Computed values

brucite MgH2O2 in P-3m1, no. 164 was studied in r2SCAN+rVV10, where its average volume per atom equals 7.7 Å^3/atom. In the lab, it shows a volume of 8.20 Å³/atom (diffraction).